Formula	Space group	Case	measured	Method	Remark	Result
ScMgS<sub>2</sub>I	I-4m2	lattice parameters set to MgScSe<sub>2</sub>I values	-	LDA	without LO-TO splitting	ω<sub>max</sub>(Γ) 312 cm^-1
Zn<sub>6</sub>SSe<sub>3</sub>Te<sub>2</sub>	P3m1	under 4.5 GPa	-	PW91	-	cell volume per atom 23.2 A^3/atom
HfVCSi	R3m	-	-	AM05	doubtful: it includes the strain energy of another functional's geometry	enthalpy of formation -0.54 eV atom⁻¹
cubic TaNaO<sub>3</sub>	-	-	-	SevenNet-0+D3(BJ) (machine-learned potential)	-	frequency of the lowest Γ-point optical mode (negative values denote imaginary frequencies) 21.86 cm^-1
AlBiO<sub>3</sub>	R3c	under 5 GPa	-	PBEsol	-	cell volume per atom 10.6 A^3/atom
ordered Zr<sub>0.5</sub>Hf<sub>0.5</sub>O<sub>2</sub>	Pmmn	-	-	LDA	doubtful	reciprocal of the direction-averaged inverse hole effective mass 1.152 mₑ
ordered Ga<sub>0.5</sub>Al<sub>0.5</sub>N	P3m1	under uniaxial strain of +2% in the [0001] direction, other dimensions fixed	-	LDA	-	theoretical bandgap energy 2.83 eV
ZnPtCa<sub>2</sub>	Amm2	+1.6% [010] uniaxial strain	-	PBE	-	cell parameter a 4.336 Å; b lattice parameter 4.295 Å; c-axis lattice parameter 10.75 Å; volumetric mass density 5.651 g/cm3; mean nearest-neighbor separation 2.824 Å; shortest center-to-vertex distance in the Zn coordination polyhedron 2.565 Å
ordered MoSe<sub>1.5</sub>Te<sub>0.5</sub>	P3m1	(0001) biaxial strain, ε<sub>∥</sub> = +1.6%, ε<sub>⊥</sub> = 0	-	PBE+D3(BJ)	-	mean nearest-neighbor separation 2.574 Å; shortest center-to-vertex distance in the Mo coordination polyhedron 2.540 Å; longest center-to-vertex distance in the Mo coordination polyhedron 2.711 Å
SnSi7C8	Cm	-	-	LAK	-	theoretical minimum direct band gap 2.437 eV
wurtzite MgO	-	-	MgO (Fm-3m): band gap 7.8 eV	GW (G0W0@PBE)	-	theoretical bandgap energy 5.71 eV
Al<sub>2</sub>BiLaO<sub>6</sub>	I-42m	-	-	PBE+D3	-	cell volume per atom 10.9 A^3/atom
VSiC<sub>2</sub>	P6<sub>3</sub>mc	-	-	PBEsol	-	cell volume per atom 10.8 A^3/atom
Al2PBi	R3m	+1.5% biaxial strain in the (11-20) plane	-	PET-OMat-S (machine-learned potential)	-	total energy per atom referenced to zero strain 3.729 meV/atom; mean biaxial stress (tension positive) 1.493 GPa
Sr<sub>2</sub>NF	R-3m	-	-	PBE	-	bulk modulus 54 GPa
zinc-blende CdTe	-	under +1.5% shear between [110] and [001]	-	SevenNet-0 (machine-learned potential)	-	total energy per atom referenced to zero strain 0.352 meV/atom; shear stress component 0.206 GPa
GaB<sub>3</sub>N<sub>2</sub>P<sub>2</sub>	Pmm2	-	-	GLLB-SC	-	reciprocal of the direction-averaged inverse hole effective mass 0.486 mₑ
Ru<sub>4</sub>NbTaTi<sub>2</sub>	P4/mmm	under biaxial strain of -1% in the (001) plane	-	PBEsol	-	D(E) averaged from about 0.2 eV below to about 0.2 eV above E<sub>F</sub> 0.814 states/eV per atom; total energy per atom referenced to zero strain 2.183 meV/atom; mean biaxial stress (tension positive) -2.122 GPa
InSbTe<sub>3</sub>	Cm	under 0.5 GPa	-	HSE06	-	theoretical bandgap energy 0.38 eV
wurtzite GaN	P6<sub>3</sub>mc	under biaxial strain of +4.5% in the (0001) plane	-	LDA	-	total energy per atom referenced to zero strain 57.23 meV/atom; mean biaxial stress (tension positive) 16.80 GPa
SnHf<sub>2</sub>Sr<sub>3</sub>O<sub>9</sub>	P-3m1	-	-	MACE-MPA-0 (machine-learned potential)	-	cell volume per atom 14.0 A^3/atom
ScAlN2	P3m1	-	-	r2SCAN	-	cell volume per atom 12.3 A^3/atom
orthorhombic ZnSiN<sub>2</sub>	Pna2<sub>1</sub>	-	-	PBEsol	-	cell volume per atom 10.3 A^3/atom
TiTaNb2Ru4	Amm2	at 4 GPa	-	r2SCAN	-	longest center-to-vertex distance in the Ta coordination polyhedron 3.284 Å; volume change -1.548 %